Simulation summary

At the TM level, Bi3Ga3Zr10 in P-62m shows a density of states within about 0.4 eV of the Fermi level of 0.652 states/eV per atom. According to r2SCAN+rVV10, a neutral Au vacancy (site 2 of 3) in Pd2Au5Ag in Pbam (32-atom cell) has a density of states within about 0.4 eV of the Fermi level of 0.350 states/eV per atom. According to r2SCAN, Si substituting for Ga in Mg3GaSn4 in Pmmm (1 in 4) has a density of states within about 0.4 eV of the Fermi level of 0.408 states/eV per atom. At the HSE06 level, the neutral V(Zn) defect in ZnCuY2As2O2 in P-4m2 (32 atoms per supercell) shows a density of states within about 0.4 eV of the Fermi level of 0.235 states/eV per atom. According to HSE06, the neutral Al(Ti) defect in Al5Ti2Zr in C2/m (32 atoms per supercell) has a density of states within about 0.4 eV of the Fermi level of 0.333 states/eV per atom. At the HSE06 level, the neutral V(P) defect in UPTe in I4/mmm (30 atoms per supercell) shows a density of states within about 0.4 eV of the Fermi level of 0.247 states/eV per atom, a spin polarisation near the Fermi level of 23.91 %, a net spin moment of the cell of 19.9 μB and a largest spin moment on one atom of 1.858 μB. At the r2SCAN+D3(BJ) level, the neutral Hf(Cu) defect in ZnCuHf4 in P4/mcc (24 atoms per supercell) shows a density of states within about 0.4 eV of the Fermi level of 0.912 states/eV per atom. According to HSE06, AuWTa2 in Ama2 has a density of states within about 0.4 eV of the Fermi level of 0.855 states/eV per atom. At the HSE06 level, the N(C) defect (next to 3 Mo and 1 Si) in MoSi2C3 in P63mc (1 out of 24) shows a density of states within about 0.4 eV of the Fermi level of 0.217 states/eV per atom. According to MS-PBEl, Co2FeW in P4/mmm has a density of states within about 0.4 eV of the Fermi level of 0.640 states/eV per atom. According to LDA, a neutral Ni-on-Al antisite (next to 10 Al and 2 Ni) in NiAl3 in Pmmm (32-atom cell) has a density of states within about 0.4 eV of the Fermi level of 0.393 states/eV per atom. At the HSE06 level, the Hf(Sc) defect in Al2Ag3Sc in P63/mmc (1 out of 6) shows a density of states within about 0.4 eV of the Fermi level of 0.343 states/eV per atom. At the r2SCAN+D3(BJ) level, the neutral Ge(i) defect in Mo2Ge3 in C2/m (30 atoms per supercell) shows a density of states within about 0.4 eV of the Fermi level of 0.513 states/eV per atom. At the LDA level, TiPSe4 in P2/m shows a density of states within about 0.4 eV of the Fermi level of 0.395 states/eV per atom. According to HSE06, Ni2VTa5 in P-4m2 has a density of states within about 0.4 eV of the Fermi level of 0.756 states/eV per atom. At the PBEsol level, the neutral V(P) defect (3-fold site) in NiCrP in P-62m (27 atoms per supercell) shows a density of states within about 0.4 eV of the Fermi level of 0.974 states/eV per atom, a spin polarisation near the Fermi level of 2.01 %, a net spin moment of the cell of 11.82 μB and a largest spin moment on one atom of 1.571 μB. At the LDA level, Sn3InAg4Au2 in Amm2 shows a density of states within about 0.4 eV of the Fermi level of 0.364 states/eV per atom. According to AM05, CuAu6V in Pmmm has a density of states within about 0.4 eV of the Fermi level of 0.702 states/eV per atom and a largest spin moment on one atom of 2.510 μB. At the r2SCAN level, the neutral Ga(Ni) defect (site 3 of 5) in GaNi14Cr in P4/mmm (32 atoms per supercell) shows a density of states within about 0.4 eV of the Fermi level of 1.049 states/eV per atom, a spin polarisation near the Fermi level of -38.53 %, a net spin moment of the cell of 19.63 μB and a largest spin moment on one atom of 2.681 μB. At the r2SCAN level, Bi3In4Au4Sb in Cm shows a density of states within about 0.4 eV of the Fermi level of 0.396 states/eV per atom. According to r2SCAN, Fe4Sr4O11 in Cmmm (remark: not the ground state) has a density of states within about 0.4 eV of the Fermi level of 0.185 states/eV per atom, a spin polarisation near the Fermi level of -41.28 % and a largest spin moment on one atom of 3.744 μB. As measured, it has an ordered moment of 3.55 μB (for Fe, the largest, as the other Fe site stays paramagnetic). At the BEEF-vdW level, the Ni(Fe) defect in GaFeMn in I4mm (dopant: Ni, 11.1%) (remark: doubtful) shows a density of states within about 0.4 eV of the Fermi level of 0.909 states/eV per atom, a spin polarisation near the Fermi level of 14.87 %, a net spin moment of the cell of 4.777 μB and a largest spin moment on one atom of 1.254 μB. At the r2SCAN+SOC level, the neutral F(i) defect in Tl2PdNaF6 in I4/mmm (30 atoms per supercell) shows a density of states within about 0.4 eV of the Fermi level of 0.269 states/eV per atom. At the OFR2 level, the Si(Pt) defect in AlPt3 in Pm-3m (dopant: Si, 8.33%) shows a density of states within about 0.4 eV of the Fermi level of 0.247 states/eV per atom. At the r2SCAN+D3(BJ)-ATM+SOC level, the neutral V(S) defect (site 3 of 6) in PtNbHfS6 in P3m1 (36 atoms per supercell) shows a density of states within about 0.4 eV of the Fermi level of 0.181 states/eV per atom. According to r2SCAN+rVV10, the neutral V(Ni) defect in NiCo2Ta in P4/mmm (32 atoms per supercell) has a density of states within about 0.4 eV of the Fermi level of 0.423 states/eV per atom, a spin polarisation near the Fermi level of -62.28 %, a net spin moment of the cell of 6.871 μB and a largest spin moment on one atom of 0.671 μB. According to SOGGA11, the neutral Ag(Sn) defect in SnIn2Ag5 in Pmmm (32 atoms per supercell) (remark: doubtful: the k-mesh, or the interpolation on it, may be too coarse) has a density of states within about 0.4 eV of the Fermi level of 0.313 states/eV per atom. At the AM05 level, Ni substituting for Zn in RhZnSn in F-43m (1 in 8) shows a density of states within about 0.4 eV of the Fermi level of 0.534 states/eV per atom. At the r2SCAN+SOC level, luberoite (Pt5Se4) shows a density of states within about 0.4 eV of the Fermi level of 0.305 states/eV per atom. According to HSE06, the Ca(Mg) defect (7-fold site) in Sn3Mg6Ba2 in P31m (1 out of 18) has a density of states within about 0.4 eV of the Fermi level of 0.304 states/eV per atom. At the r2SCAN level, NiIr3 in P4/mmm shows a density of states within about 0.4 eV of the Fermi level of 1.040 states/eV per atom. At the PBEsol level, the Cd(Mg) defect (next to 1 Mg, 9 Ni, 3 Rh and 3 Y) in Ni7RhYMg3 in Cm (1 out of 9) shows a density of states within about 0.4 eV of the Fermi level of 0.939 states/eV per atom.